DFT results

Within r2SCAN, L21 TaFe2Al ((110) in-plane biaxial strain of +2.4%) is found to have a wavenumber of the lowest-lying optical phonon at the Brillouin zone centre (negative if imaginary) of 201.2 cm-1.
Experimentally, unstrained MgO (periclase, Fm-3m) has a density of 3.58 g/cm³ (298 K). Within r2SCAN, h-MgO (P63/mmc) (-1.5% biaxial strain in the (11-20) plane) is found to have a cell length a of 3.455 Å, a c-axis lattice parameter of 4.112 Å, a ρ of 3.100 g/cm^3, an average nearest-neighbor distance of 2.009 Å, a shortest O–neighbor distance in the first coordination shell of 2.009 Å and a first-shell O bond distance (max.) of 2.056 Å.
Within MS-B86bl, orthorhombic NbPd (No. 51) is found to have an electronic density of states near the Fermi level (within about 0.2 eV) of 0.975 states/eV per atom and a mean carrier speed at the Fermi energy of 3.646 10⁵ m/s.
monoclinic YScGe2O7 (No. 5) ((001) in-plane biaxial strain of -1.6%) was studied in HSE06, where its wavenumber of the lowest-lying optical phonon at the Brillouin zone centre (negative if imaginary) equals 85.72 cm-1.
Within HSE06, rhombohedral In2Al5As4Bi3 (No. 160) (using the In2Al5As4Sb3 cell parameters) is found to have a calculated band gap Eg of 0.00 eV.
rhombohedral InBiSe2 (No. 160) was studied in PBE0, where its volume per atom equals 30.3 Å³ per atom.
In the lab, Ga (Cmce) at ambient pressure shows a highest zone-centre phonon of 246 cm⁻¹ (Raman scattering). rhombohedral Ga (No. 166) (at 1 GPa) was studied in r2SCAN (remark: without LO-TO splitting), where its highest optical phonon frequency at Γ equals 291 cm-1.
rhombohedral HgMg3TeSe3 (No. 160) was studied in HSE06 (remark: doubtful: it includes the strain energy of another functional's geometry), where its mixing enthalpy with respect to P-43m HgMg3Se4 and P-43m HgMg3Te4 equals 13.90 meV/atom.
Pb5S4Te (R-3m) (+1% biaxial strain in the (11-20) plane) was studied in PET-OMat-S (machine-learned potential), where its strain-induced change in total energy equals 1.536 meV/atom and its ⟨σ∥⟩ (tension positive) equals 0.835 GPa.
Within PBEsol, Sc4AlN5 (Immm) is found to have a cell length a of 3.103 Å, a b-axis length of 4.439 Å, a c-axis lattice parameter of 15.50 Å, a ρ of 4.306 g/cm^3 and an average nearest-neighbor distance of 2.169 Å.
wurtzite-derived Mg2PN3 ((100) in-plane biaxial strain of +2%) was studied in r2SCAN+D4, where its low-frequency dielectric constant equals 9.3.
Within PBEsol, cubic PtGaGe (No. 216) is found to have a wavenumber of the lowest-lying optical phonon at the Brillouin zone centre (negative if imaginary) of 163.1 cm-1 and an electronic mean free path ℓ at room temperature of 8.301 nm.
Within PET-OMat-S (machine-learned potential), tetragonal Ti4WGa3 (No. 123) is found to have a wavenumber of the lowest-lying optical phonon at the Brillouin zone centre (negative if imaginary) of 79.38 cm-1.
tetragonal HfScCu (No. 107) was studied in HSE06, where its electronic density of states near the Fermi level (within about 0.2 eV) equals 0.980 states/eV per atom and its mean carrier speed at the Fermi energy equals 2.663 10⁵ m/s.
Within LDA, MnCrAlB2 (C2/m) (remark: doubtful: it includes the strain energy of another functional's geometry) is found to have a heat of formation of -0.52 eV per atom.
cubic K2TiRuC6 (No. 225) (using the K2TiRuO6 cell parameters) was studied in r2SCAN, where its average nearest-neighbor distance equals 2.097 Å and its average of the 2 shortest interatomic distances from the C site equals 1.938 Å.
tetragonal AgAlTe2 (No. 115) was studied in LDA, where its bulk elastic modulus equals 56 GPa.
Within r2SCAN, LaYAg2 (Amm2) is found to have a heat of formation of -0.27 eV per atom.
tetragonal ordered Hg0.6Zn0.4Te (No. 119) was studied in B3PW91, where its calculated band gap Eg equals 0.90 eV.
Within PBEsol, orthorhombic ordered BaGe1.5Sn0.5 (No. 25) (remark: without LO-TO splitting) is found to have a highest optical phonon frequency at Γ of 195 cm-1.
Within LAK, tetragonal MgAlIn2 (No. 119) ((001) in-plane biaxial strain of +1.5%) is found to have a volume per atom of 23.0 Å³ per atom.
tetragonal Co2Ni3Ag (No. 123) ((001) in-plane biaxial strain of +1.5%) was studied in SevenNet-0 (machine-learned potential), where its strain-induced change in total energy equals 2.471 meV/atom and its ⟨σ∥⟩ (tension positive) equals 2.051 GPa.
tetragonal Ca2GaNbO6 (No. 87) was studied in HSE06, where its heat of formation equals -2.76 eV per atom.
Within SevenNet-l3i5+D3(BJ) (machine-learned potential), trigonal RbAgTiF6 (No. 149) is found to have an elastic constant C44 of 10.96 GPa, an isotropic Poisson ratio (VRH) of 0.346, an isotropic aggregate VP of 3.044 km/s, a polycrystalline transverse sound velocity of 1.477 km/s and a Debye temperature from elastic constants of 185.9 K.
Within PBEsol, tetragonal Ti3WCu2 (No. 123) is found to have a heat of formation of -0.06 eV per atom.
Within PBEsol, cubic CrNb (No. 221) is found to have a calculated band gap Eg of 0.00 eV.
Within rev-vdW-DF2, trigonal Ba2SnTe3 (No. 164) is found to have a wavenumber of the lowest-lying optical phonon at the Brillouin zone centre (negative if imaginary) of 38.45 cm-1.
Within HSE06, Hg2AgAlTe4 (I-42m) is found to have a calculated band gap Eg of 0.91 eV.
Within r2SCAN, cubic PtPdNi4 (No. 216) is found to have a bulk elastic modulus of 214 GPa.
monoclinic BiSAt (No. 11) was studied in LDA (remark: without LO-TO splitting), where its highest optical phonon frequency at Γ equals 246 cm-1.
Within PBEsol, tetragonal ScPt2 (No. 139) is found to have a volume per atom of 16.5 Å³ per atom.
Within HSE06, rhombohedral ordered Mg0.2Cd0.8Te (No. 160) (+1.5% uniaxial strain parallel to [1-100]) is found to have a cell length a of 4.674 Å, a c-axis lattice parameter of 56.42 Å, a ρ of 5.245 g/cm^3, an average nearest-neighbor distance of 2.831 Å, a shortest Te–neighbor distance in the first coordination shell of 2.801 Å and a first-shell Te bond distance (max.) of 2.851 Å.